Computed values

| Compound | Symmetry | System | Functional | Remark | Result | lab value |
|---|---|---|---|---|---|---|
| InAl4N5 | I-4m2 | - | r²SCAN+D3(BJ) | - | electron effective mass 0.32 electron masses | - |
| ordered PdSe0.5S1.5 | P-3m1, #164 | - | PET-OMat-S (machine-learned potential) | doubtful: it includes the strain energy of another functional's geometry | energy of mixing from PdSe2 and PdS2 in the P-3m1 structure 3.281 meV/atom | - |
| ScB3N4 | P-4m2, #115 | lattice fixed to that of AlB3N4 | HSE | - | calculated smallest direct gap 2.510 eV | - |
| TiIrPtFe | Pmmm, #47 | - | optB88-vdW | - | density of states within about 0.2 eV of the Fermi level 0.889 states/eV per atom; mean Fermi velocity 3.231 10⁵ m/s; spin polarisation near the Fermi level -23.85 %; largest spin moment on one atom 2.290 μB | - |
| HfTi3Sn2C6 | P3m1 | - | HSE | - | calculated smallest direct gap 1.832 eV; hole mass (harmonic mean over directions) 0.530 m_e | - |
| AlB2-type ScB2 | - | - | r²SCAN | - | resistivity from phonons at 300 K (in the basal plane) 8.381 μΩ cm; resistivity from phonons at 300 K (along c) 9.246 μΩ cm; electron-phonon coupling constant λ 0.316; electrons' mean free path at 300 K 13.55 nm | resistivity 55 μΩ cm |
| SrCdOSe | P63mc | - | r²SCAN | - | static dielectric constant 11 | - |
| GaAl3N2P2 | Pm, #6 | - | GGA-PBEsol | - | volume 15 Å³ per atom | - |
| FeCu4S4 | I-42m, #121 | ε_[001] = +1%, uniaxial | r²SCAN | - | mean transverse strain -0.373 % | - |
| RuCuGaAl | F-43m | - | optB88-vdW | - | formation energy -0.2 eV per atom | - |
| MgCdGe2P4 | I-4, #82 | - | r²SCAN+SOC | - | volume 22 Å³ per atom | - |
| La3YO6 | Cm, #8 | - | HSE | - | calculated band gap 5.4 eV | - |
| GaAl4N2P3 | I-4m2 | - | HSE | - | volume 16 Å³ per atom | - |
| MgSiO3 | Ibam, #72 | - | r²SCAN | - | mean electronic relative permittivity 2.292; long-wavelength refractive index (mean over directions) 1.514 | MgSiO3 (Pbca): electronic permittivity 2.66 (along c, 60 K, polarised infrared reflectance); MgSiO3 (clinoenstatite): refractive index 1.66 (at 589 nm, single value) |
| SnGe2SiO8 | P-4, #81 | - | GGA-PBEsol | - | bulk modulus 23 GPa | - |
| Zn2CdHg3O6 | P1, #1 | - | GGA-PBEsol | - | transverse speed of sound in a polycrystal 1.194 km/s; elastic Debye temperature 164.0 K | - |